First-principles data

rock-salt PZr
functional: PET-OMAD-S (machine-learned potential)
volume per atom: 17.9 A^3/atom
experiment: volume 18.30 Å³/atom (diffraction)